compound & space group & case & functional & remark & theoretical band gap [eV] & experiment \\
\hline
Al₅P₂As₃ & R3m, No. 160 & - & PBE0 & - & 2.76 & - \\
cubic perovskite lead metastannate & Pm3̄m, No. 221 & - & GGA-PBEsol & - & 0.78 & PbSnO3 (Fd-3m): band gap 2.8 eV (powder, UV-vis diffuse reflectance) \\
Y₃InGa₃AlN₈ & Pm, No. 6 & uniaxial ε_[001] = +3%, ε_⊥ = 0 & HSE06@PBE & - & 2.09 & - \\
Ga₃AlN₄ & P3m1, No. 156 & uniaxial [0001] strain of +2% & GW (G0W0 from PBE) & - & 3.13 & Al0.25Ga0.75N (alloy, amorphous): optical gap 4.1 eV (film, from transmission cutoff near 300 nm, UV-visible transmission) \\
MoO₃ (molybdenum(VI) oxide) & - & freestanding sheet, biaxial in-plane strain ε = +2% & TPSS & - & 2.02 & - \\
Ba₂HfZrO₆ & Fm3̄m, No. 225 & (001) plane strained biaxially by -3% & GGA-PBE & - & 3.29 & - \\
YLuH₆O₆ & P6̄, No. 174 & - & GGA-PBEsol & - & 3.71 & - \\
AlSb & F-43m & - & GW (G0W0 from PBEsol) & - & 1.67 & band gap 1.68 eV (27 K) \\
SiO2 & Fddd & +3.6% uniaxial strain along [001], other dimensions held & HSE06@PBE & - & 7.27 & unstrained SiO2 (quartz, P3121): band gap 9.0 eV (approximate) \\
C15 SrPd₂ & - & - & GGA-PBEsol & - & 0.00 & - \\
InGa₃O₆ & Cm, No. 8 & - & PBE0@PBE & - & 3.61 & (In0.25Ga0.75)2O3 (alloy): band gap 4.55 eV (PLD film) \\
MgCl2 & - & sheet & GGA-PBE & - & 5.98 & - \\
CoNiGe4 & R-3m & - & LAK & - & 0.00 & - \\
CuInO₂ (copper indium oxide) & P4mm, No. 99 & - & PBE+U & - & 0.00 & - \\
W2PtS4Se2 & Cm & - & GGA-PBE & doubtful: the gap is so narrow that the bands may be crossed or inverted & 0.12 & - \\
GeSi5 & Imm2 & at 8 GPa & LDA & - & 0.32 & - \\
trigonal Te & P3221 & -1% uniaxial strain along [1-100] & LDA & - & 0.00 & unstrained Te (P3121): band gap 0.33 eV (0 K) \\
GeMg₂Se₃ & P3̄m1, No. 164 & - & GGA-PBE & - & 0.95 & - \\
Al₄PAs₃ & Pmm2, No. 25 & -2.4% biaxial strain in (001), no Poisson relaxation & PBEsol+D3(BJ) & - & 0.95 & - \\
Nb₂O₅ (niobium(V) oxide) & Pmmn, No. 59 & (010) plane strained biaxially by +1.5% & HSE06@PBE & - & 4.28 & unstrained Nb2O5 (phase not stated): band gap 3.4 eV (approximate) \\
alpha-SnSe & Pnma & - & PBE0@PBE & doubtful: the k-points may have missed a band edge, or a crossing of bands & 1.69 & band gap 0.99 eV (orthorhombic (GeS-type, Pnma), single crystal, 20 K, x-polarised optical absorption) \\
NiFeO₃ & R32, No. 155 & - & revPBE & - & 0.00 & - \\
Cs2LiSbBr6 & P4/mmm & - & GGA-PBE & - & 0.15 & - \\
TiO2 & Fm-3m & on the lattice of HfO2 & LDA (VWN) & - & 0.90 & unstrained TiO2 (anatase, I41/amd): band gap 3.2 eV \\